Simulation summary

r²SCAN run on vanadium molybdenum tantalum oxide VMoTaO6 (P4_2nm) (remark: not the ground state; doubtful) finished: atomic volume = 11.0 Å³ per atom
DFT-LDA run on ScIr2Cd (Fm-3m) finished: atomic volume = 15.8 Å³ per atom
PBEsol+DMFT run on TiVIr6 intermetallic (P-6m2), at 20 GPa finished: largest paramagnetic-state d-shell local moment at long times = 0.093 μ_B, maximum instantaneous local moment of a d shell = 1.811 μ_B, ratio of the quasiparticle effective mass to the band mass = 1.038
r²SCAN run on chalcopyrite CuAlTe2 finished: hole eff. mass (directional harmonic avg.) = 0.324 mₑ
HSE06+D3 run on Bi2Se2Te (R3m), +1% biaxial strain in the (0001) plane finished: atomic volume = 31.0 Å³ per atom; vs expt.: unstrained Bi2Se2Te (R-3m): volume 29.43 Å³/atom (diffraction)
WC run on GeSe2 (P3_121) finished: hole eff. mass (directional harmonic avg.) = 0.631 mₑ
MACE-MPA-0 (machine-learned potential) run on In2CuMnS4 (Amm2) finished: G_Hill = 14.20 GPa, polycrystalline Young's modulus (Hill) = 38.99 GPa, Poisson's ratio νH in the Hill approximation = 0.373, aggregate compressional wave velocity VP = 4.053 km s⁻¹, isotropic aggregate VS = 1.823 km s⁻¹, Debye temperature from elastic constants = 214.8 K
DFT-LDA run on vanadium copper telluride V4CuTe8 (F-43m) finished: total magnetic moment per atom = 0.45 μ_B/atom